Calculated properties

rhombohedral SnNa$_2$GeI$_6$ (#146)
functional: HISS
hole eff. mass (directional harmonic avg.): 0.403 m₀
arithmetic mean of the Voigt and Reuss shear moduli: 3.68 GPa
Hill-averaged Young's modulus: 9.34 GPa
single-crystal elastic constant C11: 11.45 GPa
single-crystal elastic constant C12: 5.09 GPa
single-crystal elastic constant C13: 4.59 GPa

SeS2 (C2), +1% uniaxial strain along [010]
functional: rev-vdW-DF2
remark: doubtful: it relaxed to a cell whose proportions differ from the given one's by over 8%
volume per atom: 24 Å3/atom

ZrNbGe2Sb2 (P4mm), -3% biaxial strain in the (001) plane
functional: mBEEF
volume per atom: 19 Å3/atom

orthorhombic NiPtCoMn (#47), +0.75% biaxial strain in the (001) plane
functional: WC
net magnetic moment μ: 1.4 Bohr magnetons per atom

tetragonal CuRuLa$_2$C (#123)
functional: PBEsol
E$_f$: -0.1 eV/atom

tetragonal In$_2$Pt$_2$CdAl (#115), on the lattice of MgCdPt2In2
functional: r2SCAN
calculated band gap: 0.0 eV

orthorhombic W$_4$TaTi (#65)
functional: optB86b-vdW
volume per atom: 16 Å3/atom

cubic PtMoVTi (#216)
functional: SCAN
volume per atom: 15 Å3/atom

tetragonal lithium zinc phosphate (#82), -1% uniaxial strain along [100]
functional: r2SCAN+D3(BJ)-ATM
mean electronic dielectric constant ε$_∞$: 2.598
directionally averaged long-wavelength refractive index: 1.612

rhombohedral KCsBr$_2$ (#166)
functional: r2SCAN
mean electronic dielectric constant ε$_∞$: 2.468
directionally averaged long-wavelength refractive index: 1.571
birefringence (n$_e$ − n$_o$): 0.008

orthorhombic W$_2$MoZrN$_2$ (#38)
functional: optPBE-vdW
electronic density of states near the Fermi level (within about 0.2 eV): 0.635 states/eV per atom

cubic Co$_8$N (#225), +3% shear strain between [001] and [110]
functional: r2SCAN
net magnetic moment μ: 1.5 Bohr magnetons per atom

cubic MoMgSrBaO$_6$ (#216)
functional: PBEsol
total (electronic + ionic) dielectric constant: 32

trigonal Sn$_3$Se$_4$Te$_2$ (#156)
functional: rVV10
lowest Γ-point phonon frequency excluding acoustic modes (imaginary reported as negative): 17.42 1/cm

TiAgZnAl (F-43m)
functional: r2SCAN
volume per atom: 16 Å3/atom

tetragonal Sn$_2$ZnHgP$_4$ (#82)
functional: PET-OMAD-S (machine-learned potential)
bulk modulus K: 68 GPa

tetragonal Y$_3$LaO (#123)
functional: BEEF-vdW
volume per atom: 26 Å3/atom

NbPt2 (Immm), +1.6% biaxial strain in the (001) plane
functional: r2SCAN+SOC
electronic density of states near the Fermi level (within about 0.2 eV): 0.584 states/eV per atom
Fermi-surface average of v$_F$: 5.708 10⁵ m/s
strain energy E$_s$: 11.91 meV per atom
average in-plane stress (tensile positive): 7.278 GPa

RbBrF2 (R-3m)
functional: vdW-DF3-opt1
effective mass of electrons: 1.07 m₀

triclinic AuO$_2$F$_6$ (#2), at 3 GPa
functional: rev-vdW-DF2
net magnetic moment μ: 0.1 Bohr magnetons per atom

B5N3As2 (Imm2), on the lattice of B5N3P2
functional: PBEsol
electronic density of states near the Fermi level (within about 0.2 eV): 0.040 states/eV per atom

tetragonal Sn$_2$GeSi (#115), -0.5% biaxial strain in the (001) plane
functional: revTPSS
remark: doubtful: the gap is so narrow that the bands may be crossed or inverted
calculated smallest direct gap: 0.056 eV

cubic CuLaZn$_2$ (#216)
functional: LDA
electronic density of states near the Fermi level (within about 0.2 eV): 0.382 states/eV per atom
Fermi-surface average of v$_F$: 4.955 10⁵ m/s

monoclinic CoFBr (#11)
functional: rVV10
volume per atom: 18 Å3/atom

wurtz-stannite CdCu$_2$SiSe$_4$, +3% uniaxial strain along [010]
functional: M08-SO
calculated smallest direct gap: 3.689 eV

TaS2 (R-3m)
functional: LDA
remark: without LO-TO splitting
highest optical phonon frequency at Γ: 384 1/cm
experiment: TaS2 (2H, P63/mmc): highest zone-centre phonon 404 cm⁻¹ (single crystal, 300 K, Raman spectroscopy)

tetragonal FeZnSe$_2$ (#115)
functional: LDA
remark: not the ground state; without LO-TO splitting
highest optical phonon frequency at Γ: 268 1/cm

orthorhombic AgCu$_2$Sr$_2$ (#71)
functional: rSCAN
remark: doubtful: it includes the strain energy of another functional's geometry
E$_f$: -0.1 eV/atom

tetragonal GaCu$_2$BS$_4$ (#82)
functional: PET-OMAD-S (machine-learned potential)
volume per atom: 16 Å3/atom

tetragonal Na$_2$MgSiSe$_4$ (#121)
functional: PBEsol
calculated band gap: 1.4 eV

LaLu4AgS8 (R3m)
functional: PBEsol
effective mass of electrons: 0.55 m₀

hexagonal GaBr$_2$I (#194)
functional: PBEsol
remark: doubtful
mean electronic dielectric constant ε$_∞$: 5.530
directionally averaged long-wavelength refractive index: 2.352